| Compound | Space group | Theory | Remark | Highest optical phonon frequency at Γ [cm-1] | experimental value |
|---|---|---|---|---|---|
| half-Heusler HfNiSi | - | r2SCAN | without LO-TO splitting | 307 | - |
| monoclinic CoNaO$_{6}$SmW | P2$_{1}$, no. 4 | r²SCAN+U | without LO-TO splitting | 854 | - |
| cubic F$_{10}$RbSm$_{3}$ | Fm$\bar{3}$m, no. 225 | r2SCAN | without LO-TO splitting | 490 | - |
| BaV2O5 | Pmmn | r²SCAN+U | without LO-TO splitting | 947 | - |
| monoclinic Bi$_{5}$CuS$_{8}$ | C2, no. 5 | r2SCAN | without LO-TO splitting | 315 | - |
| hexagonal AgAl$_{2}$CuO$_{4}$ | P$\bar{6}$m2, no. 187 | r2SCAN | without LO-TO splitting | 835 | - |
| monoclinic FeLa$_{2}$MgO$_{6}$ | C2/m, no. 12 | r²SCAN+U | without LO-TO splitting | 681 | - |
| hexagonal Cu$_{6}$GeMoS$_{8}$ | P6$_{3}$mc, no. 186 | r2SCAN | without LO-TO splitting | 443 | - |
| Ru2Al3 | I4/mmm | r2SCAN | without LO-TO splitting | 413 | - |
| hexagonal tellurium trioxide | P6$_{3}$22, no. 182 | r2SCAN | without LO-TO splitting | 802 | - |
| cubic Mn$_{2}$O$_{7}$Pt$_{2}$ | Fd$\bar{3}$m, no. 227 | r²SCAN+U | without LO-TO splitting | 768 | - |
| ZrTiO4 | P21212 | r2SCAN | without LO-TO splitting | 791 | ZrTiO4 (zirconium titanate, Zr/Ti disordered, Pbcn): highest zone-centre phonon 790 cm⁻¹ (powder, Raman spectroscopy) |
| Cs3RhO3 | Cmcm | r²SCAN+rVV10 | without LO-TO splitting | 718 | - |
| hexagonal AlCa$_{3}$Na$_{3}$Sb$_{4}$ | P6$_{3}$mc, no. 186 | r²SCAN+rVV10 | without LO-TO splitting | 322 | - |
| monoclinic Ba$_{2}$CrMnO$_{6}$ | C2/m, no. 12 | r²SCAN+U | without LO-TO splitting | 677 | - |
| orthorhombic Fe$_{2}$Rb$_{3}$S$_{4}$ | Pnma, no. 62 | r²SCAN+rVV10 | without LO-TO splitting | 375 | - |